Computed values

When InCu2Sc (Fm-3m) is measured, the volume is 16.09 Å³/atom (diffraction). PET-MAD-S 1.6 (machine-learned potential) predicts that L21 InCu2Sc has a volume of 16.0 Å³ per atom.